Calculated properties

Calculations on anti-Ruddlesden–Popper Ca4As2O with PBEsol yield a computed band gap of 1.1 eV.

Calculations on HfTi2S6 (P-31m) with B1WC yield a computed band gap of 1.1 eV.

With r2SCAN, we obtain for orthorhombic La2MgSr (Pmm2, orthorhombic) (at the lattice parameters of CaMgLa2) a computed band gap of 0.0 eV.

Calculations on tetragonal GaB2N2P (I-4m2, tetragonal) (under 3 GPa) with AM05 yield a computed band gap of 0.8 eV.

With HSEsol, we obtain for orthorhombic La2Zn (Cmcm, orthorhombic) (at the lattice parameters of MgLa2) a computed band gap of 0.0 eV.

Calculations on cubic Ru7Ir (Fm-3m, cubic) (at the lattice parameters of IrPt7) with r2SCAN yield a computed band gap of 0.0 eV.

With HSE06, we obtain for tetragonal Al3NiCoRu (P4mm, tetragonal) (-2% biaxial strain parallel to (001)) a computed band gap of 0.0 eV.

Calculations on trigonal ReWS3Te (P3m1, trigonal) (+3.38% shear, axes [0001] and [1-100]) with HSE06+D3(BJ) yield a computed band gap of 0.0 eV.

With vdW-DF2, we obtain for tetragonal Hg3La2Sr (P4/mmm, tetragonal) a computed band gap of 0.0 eV.

With HSE12, we obtain for orthorhombic SnHgPbZnS4 (Pmm2, orthorhombic) a computed band gap of 0.4 eV.

Calculations on monoclinic Cd2AgCuBa2S5 (Cm, monoclinic) (+1.5% biaxial strain parallel to (001)) with evGW0@PBEsol yield a computed band gap of 1.7 eV.

Calculations on orthorhombic ordered Ga0.8Al0.2P (Imm2, orthorhombic) with r2SCAN+D4 yield a computed band gap of 1.9 eV.

Calculations on TaCuGaAl (Pmmm) with SCAN yield a computed band gap of 0.0 eV.

With HSE06, we obtain for trigonal Sn5Ge4Pb3 (P3m1, trigonal) a computed band gap of 0.0 eV.

With HSE06, we obtain for Ga3PAs2 (P3m1) a computed band gap of 1.7 eV.

With TPSS, we obtain for Heusler HfPd2Sn (Fm-3m) (on the lattice of TiPd2Sn) a computed band gap of 0.0 eV.

With HSE06, we obtain for rhombohedral Bi2Ag3K3 (R-3m, rhombohedral) a computed band gap of 1.5 eV.

With HISS, we obtain for orthorhombic NbAlO4 (Pnc2, orthorhombic) a computed band gap of 5.6 eV.

Calculations on monoclinic SnZrCa2N4 (P2/m, monoclinic) (under 4 GPa) with HSE12s yield a computed band gap of 2.4 eV.

Calculations on tetragonal Ga2In (I41/amd, tetragonal) with HSE06 yield a computed band gap of 0.0 eV.

With HSEsol, we obtain for LiSc2In (Cmcm) a computed band gap of 0.0 eV.

Calculations on orthorhombic Sn2MgAs2 (Cmc21, orthorhombic) with PBEsol yield a computed band gap of 0.0 eV.

With HSE06, we obtain for AlGaV2O8 (C2/m) a computed band gap of 4.9 eV.

Calculations on Au2In7Sn (P1) with HSE06 yield a computed band gap of 0.0 eV.

Calculations on SrMg2Zn2 (C2/m) with HSE06 yield a computed band gap of 0.0 eV.

Calculations on hexagonal InLaO3 (P63/mmc, hexagonal) (-1.2% biaxial strain parallel to (0001)) with M06 yield a computed band gap of 4.0 eV.

Calculations on chalcopyrite ZnSnAs2 (I-42d) with M08-SO yield a computed band gap of 1.9 eV. As measured, it has a band gap of 0.7 eV.

Calculations on In2PSb (P3m1) with LDA yield a computed band gap of 0.0 eV.

With HISS, we obtain for tetragonal PtZr2H2 (I4/mmm, tetragonal) a computed band gap of 0.0 eV.

With HSE06, we obtain for tetragonal TiSiC2 (P-4m2, tetragonal) (uniaxial [001] strain of +2%) a computed band gap of 0.9 eV.

With r2SCAN, we obtain for cubic GaSb (+2.25% shear, axes [110] and [001]) a computed band gap of 0.3 eV. Experiment gives unstrained GaSb (F-43m) a band gap of 0.67 eV.

Calculations on trigonal LaRbSe2 (P-3m1, trigonal) with PBEsol yield a computed band gap of 2.2 eV.